HSE06@PBE gives Ag₃PS₃ (R3c, #161) a computed band gap of 1.9 eV.
revPBE gives a 2D sheet of Cd₂MgZnCl₈ a computed band gap of 4.2 eV.
GGA-PBEsol predicts that Na₂CdSi (F4̄3m, #216) has a computed band gap of 0.0 eV.
GGA-PBEsol gives the (100) facet of CoCuSi₂ (Pmn2₁, #31) (film 5.1 angstroms in thickness) a computed band gap of 0.0 eV.
WC gives CuYOS (R3m, #160) a computed band gap of 1.0 eV.
GGA-PBE predicts that the (111) facet of cesium hexachlorogermanate (Fm3̄m, #225) (film 22.8 angstroms in thickness) has a computed band gap of 2.2 eV.
revTPSS gives milotaite (PdSbSe) a computed band gap of 0.0 eV. Experimentally, PdSbSe (phase not stated) has a band gap of 0 eV (a metal, no gap).
HSE06@PBE gives the (001) facet of indium(I) iodide (Cmcm, #63) (film 4.7 angstroms in thickness) a computed band gap of 2.6 eV.
optB88-vdW predicts that a sheet of α-SnSe (Pnma) (2 layers) has a computed band gap of 1.1 eV. When SnSe (alpha phase monolayer, staggered black-phosphorus type, Pnma) is measured, the band gap is 2.12 eV (monolayer, film, 4.2 K, scanning tunneling spectroscopy).
GGA-PBEsol predicts that the (001) facet of BaLa₂HfO₆ (P2₁/c, #14) (film 8.7 angstroms in thickness) has a computed band gap of 2.9 eV.
r2SCANh predicts that monoclinic InGaO₃ has a computed band gap of 3.2 eV. Experimentally, it has a band gap of 3.3 eV (β-Ga2O3 type, approximate).
GGA-PBEsol predicts that Na3Cl2I (P-3m1) has a computed band gap of 2.8 eV.
DFT-LDA gives the (001) surface of Ge2Si3 (C2/m) (16.0 Å film, hydrogen-capped) a computed band gap of 0.9 eV.
r2SCAN+D3(BJ) predicts that tungsten sulfoselenide (C2/m, #12) has a computed band gap of 1.1 eV. In experiments on WSeS (P3m1), the optical gap is 1.89 eV (film, 1 layer, 4 K, reflectance contrast and photoluminescence).
GGA-PBEsol gives the (001) surface of diamond-cubic Ge (Fd-3m) (4.3 Å film, hydrogen-capped) a computed band gap of 2.2 eV.
GGA-PBE gives the (112̄0) facet of In₂Ga₂PAs₃ (R3m, #160) (film 10.2 angstroms in thickness) a computed band gap of 0.8 eV.
PBE+D3(BJ) predicts that a 2D sheet of NbMoSe₄ (Pmmn, #59) (1-layer-thick film) has a computed band gap of 0.0 eV.
HSE06@PBE predicts that the (001) surface of monoclinic ZrO2 (P21/c) (10.4 Å film) has a computed band gap of 5.5 eV. As measured, bulk ZrO2 (P21/c) has a band gap of 5.5 eV.
DFT-LDA predicts that a 2D sheet of romarchite (stannous oxide) (3-layer stack) has a computed band gap of 0.2 eV. As measured, SnO (P4/nmm) has an optical gap of 4.2 eV (nanostructure, 1 layer, electron energy-loss onset).
LAK predicts that berndtite (tin(IV) sulfide) (P3̄m1, #164) has a computed band gap of 1.9 eV. Measurements on SnS2 (P-3m1) find a band gap of 2.1 eV (berndtite).
PBE0@PBE gives spinel Y₂CdSe₄ a computed band gap of 2.2 eV.
DFT-LDA predicts that the (112̄0) facet of InAlP₂ (P3m1, #156) (film 14.0 angstroms in thickness) has a computed band gap of 1.2 eV. In the lab, Al0.5In0.5P (alloy, F-43m) shows a smallest direct gap of 2.61 eV (film, 6e+17 carriers per cm³, p-type cladding layer in laser structure, photoreflectance).
GGA-PBEsol predicts that the (010) facet of Li₂RuSb₂ (Cmcm, #63) (film 21.0 angstroms in thickness) has a computed band gap of 0.0 eV.
HSE06 hybrid DFT gives SrPbHfTiO₆ (I4̄, #82) a computed band gap of 3.8 eV.